LiAuO [I4/mmm]; DFT-HSE06; calculated least direct gap 2.56 eV
Hg₂SnF₆ [R3̄]; DFT-HSE06; calculated least direct gap 4.38 eV; density 6.08 g/cm³; energy above competing phases -13 meV/atom
Hf₂SbO₆ [P1̄]; DFT-HSE06; calculated least direct gap 3.33 eV
RuSi₄P₄ [P2₁]; DFT-HSE06; calculated least direct gap 1.88 eV
K₄ZrTe₄ [P4̄2₁c]; DFT-PBE; calculated least direct gap 2.08 eV
H₂Cl₂O₅ [P2₁/m]; r2SCAN+D4; calculated least direct gap 3.84 eV
C₂N₄S₂ [C2/m]; r2SCAN+D4; calculated least direct gap 2.56 eV
Ca₃Sm₂Tc₃O₁₂ [P1̄]; DFT-HSE06 (remark: 4f levels left out); calculated least direct gap 1.82 eV
thallium bismuth telluride (TlBiTe₂) [P3̄m1]; DFT-HSE06; calculated least direct gap 0.54 eV
RbAgC₂ [P6̄m2]; DFT-r2SCAN; calculated least direct gap 3.15 eV
LiGeI₃ [Cm]; DFT-HSE06; calculated least direct gap 3.20 eV
Ba₂PdUO₆ [I4/m]; DFT-HSE06; calculated least direct gap 2.74 eV
AgGaGeSe₄ [I4̄]; r2SCANh; calculated least direct gap 2.39 eV; density 5.17 g/cm³; energy above competing phases 0 meV/atom; vs observed: Ag0.5Ga0.5Ge0.5Se2 (alloy, I-42d): band gap = 1.85 eV (optical absorption); AgGaGeSe4 (tetragonal, I-42d): density = 5.389 g/cm³ (calculated from X-ray cell)
Tl₄Ba₃O₅ [R3̄m]; DFT-HSE06; calculated least direct gap 2.68 eV
rhombohedral double perovskite Ba₂BiTaO₆; DFT-HSE06; calculated least direct gap 3.64 eV; vs observed: Ba2BiTaO6 (R-3): band gap = 3.2 eV (film, 40 nm, optical absorption)
CsPb₆ [Fm3̄]; DFT-HSE06; calculated least direct gap 1.47 eV